Calculated properties

α-Ti by AM05 => N(E) within ~0.2 eV of E_F 1.010 states/eV per atom
MoMn3Zn4 (P4/mmm) by r2SCAN meta-GGA => N(E) within ~0.2 eV of E_F 0.533 states/eV per atom, spin polarization P close to the Fermi level -14.75 %, maximum site-projected spin moment 3.559 μ_B
Ag1 Zr3 (Pm-3m, no. 221), -0.5% (001) biaxial strain by DFT (PBE) => N(E) within ~0.2 eV of E_F 1.296 states/eV per atom, mean Fermi velocity ⟨v_F⟩ 2.870 10⁵ m/s
B1 Sb1 (Pm-3m, no. 221) by DFT (PBE) => N(E) within ~0.2 eV of E_F 0.485 states/eV per atom, mean Fermi velocity ⟨v_F⟩ 13.56 10⁵ m/s
Fe2 Ni1 Pd1 (P3m1, no. 156) by DFT-LDA => N(E) within ~0.2 eV of E_F 1.033 states/eV per atom, mean Fermi velocity ⟨v_F⟩ 2.795 10⁵ m/s, spin polarization P close to the Fermi level -56.84 %, maximum site-projected spin moment 2.603 μ_B
Cu2AuAg (Pmm2), -1% biaxial strain in the (001) plane by DFT (PBE) => N(E) within ~0.2 eV of E_F 0.287 states/eV per atom, mean Fermi velocity ⟨v_F⟩ 9.419 10⁵ m/s, E(ε) − E(0) 1.994 meV/atom, ⟨σ_∥⟩ (tension positive) -1.932 GPa
La1 Mn1 Zn2 (P4/mmm, no. 123), -0.75% (001) biaxial strain by DFT (PBE) => N(E) within ~0.2 eV of E_F 0.753 states/eV per atom, mean Fermi velocity ⟨v_F⟩ 3.841 10⁵ m/s, spin polarization P close to the Fermi level -10.21 %, maximum site-projected spin moment 3.325 μ_B
ordered Sn0.125Ge0.625Si0.25 (P3m1, no. 156), -0.5% uniaxial deformation along [0001] by RPBE => N(E) within ~0.2 eV of E_F 0.066 states/eV per atom
α-Sn (Fd-3m), +1.5% biaxial strain in the (001) plane by DFT (PBEsol) => N(E) within ~0.2 eV of E_F 0.083 states/eV per atom, E(ε) − E(0) 2.718 meV/atom, ⟨σ_∥⟩ (tension positive) 0.831 GPa
Fe1 Mn1 Ni6 (Fm-3m, no. 225), -2.25% (001) biaxial strain by DFT-LDA => N(E) within ~0.2 eV of E_F 0.884 states/eV per atom, spin polarization P close to the Fermi level -19.85 %, maximum site-projected spin moment 3.009 μ_B
B20 NiSi by DFT-LDA => N(E) within ~0.2 eV of E_F 0.333 states/eV per atom
Ge2 Ru6 Si1 (P-6, no. 174) by DFT (PBE) => N(E) within ~0.2 eV of E_F 0.850 states/eV per atom
Ge2 W1 (I4/mmm, no. 139) by r2SCAN meta-GGA => N(E) within ~0.2 eV of E_F 0.242 states/eV per atom, mean Fermi velocity ⟨v_F⟩ 4.624 10⁵ m/s
Hf4SeS3Te4, sheet, -2% biaxial strain in its plane by DFT (PBEsol) => N(E) within ~0.2 eV of E_F 0.248 states/eV per atom, E(ε) − E(0) 7.190 meV/atom, average in-plane stress σ_2D (+ tensile, − compressive) -1.146 N/m
TiWC (P3m1), at 2.5 GPa by r2SCAN meta-GGA => N(E) within ~0.2 eV of E_F 0.238 states/eV per atom, mean Fermi velocity ⟨v_F⟩ 2.349 10⁵ m/s
ordered Hf0.5Zr0.5SeTe (Pm, no. 6) by DFT-LDA => N(E) within ~0.2 eV of E_F 0.210 states/eV per atom
Hg1 Mg2 O4 Sn1 (R3m, no. 160) by r2SCAN meta-GGA => N(E) within ~0.2 eV of E_F 0.026 states/eV per atom
Mo1 N5 Ti4 (P-6m2, no. 187) by DFT-LDA => N(E) within ~0.2 eV of E_F 0.734 states/eV per atom
PdPt3Ge2Si2 (Pm) by DFT (PBE) => N(E) within ~0.2 eV of E_F 0.263 states/eV per atom
ordered Hf0.25Zr0.75C (Pm-3m, no. 221), +2% uniaxial deformation along [111] by AM05 => N(E) within ~0.2 eV of E_F 0.134 states/eV per atom, E(ε) − E(0) 5.946 meV/atom, tension-positive uniaxial stress 7.931 GPa
Ga2NP (P-6m2) by PBE+D3(BJ) (remark: doubtful) => N(E) within ~0.2 eV of E_F 0.064 states/eV per atom
rock-salt ScN (Fm-3m, no. 225) by DFT-LDA => N(E) within ~0.2 eV of E_F 0.028 states/eV per atom
Ag1 Co1 Zn2 (P4/mmm, no. 123) by PW91 (remark: doubtful) => N(E) within ~0.2 eV of E_F 0.529 states/eV per atom
NbS2, sheet, on the lattice of VS2 by DFT (PBEsol) => N(E) within ~0.2 eV of E_F 0.807 states/eV per atom
MnSnN2 (P3m1) by WC => N(E) within ~0.2 eV of E_F 0.428 states/eV per atom, mean Fermi velocity ⟨v_F⟩ 3.285 10⁵ m/s, spin polarization P close to the Fermi level -19.23 %, maximum site-projected spin moment 2.155 μ_B
Cd2 O4 Pb1 Zn1 (Amm2, no. 38), under 6 GPa by PBEsol+D3(BJ) => N(E) within ~0.2 eV of E_F 0.115 states/eV per atom
RbTiSSe (Pmm2) by DFT-LDA => N(E) within ~0.2 eV of E_F 0.754 states/eV per atom, mean Fermi velocity ⟨v_F⟩ 1.345 10⁵ m/s, spin polarization P close to the Fermi level 64.41 %, maximum site-projected spin moment 0.658 μ_B
Ni1 Pt1 (P-6m2, no. 187) by r2SCAN meta-GGA => N(E) within ~0.2 eV of E_F 1.142 states/eV per atom, spin polarization P close to the Fermi level -70.64 %, maximum site-projected spin moment 0.914 μ_B; vs expt.: Ni0.5Pt0.5 (alloy, Fm-3m): ordered moment 0.28 μB (for Ni, magnetic diffuse neutron scattering)
rhombohedral Sb, +1.5% uniaxial deformation along [0001] by DFT (PBEsol) (remark: doubtful: the k-mesh, or the interpolation on it, may be too coarse) => N(E) within ~0.2 eV of E_F 0.097 states/eV per atom
Mo1 Nb1 Te4, 2D form, under an in-plane biaxial strain of +0.5% by DFT (PBE) => N(E) within ~0.2 eV of E_F 0.376 states/eV per atom, E(ε) − E(0) 0.581 meV/atom, average in-plane stress σ_2D (+ tensile, − compressive) 0.507 N/m
C1 Si4 Sn1 (P3m1, no. 156) by DFT-LDA => N(E) within ~0.2 eV of E_F 0.187 states/eV per atom
Hf1 N2 Nb1 (C2/m, no. 12), -1.2% uniaxial deformation along [100] by r2SCAN meta-GGA => N(E) within ~0.2 eV of E_F 0.323 states/eV per atom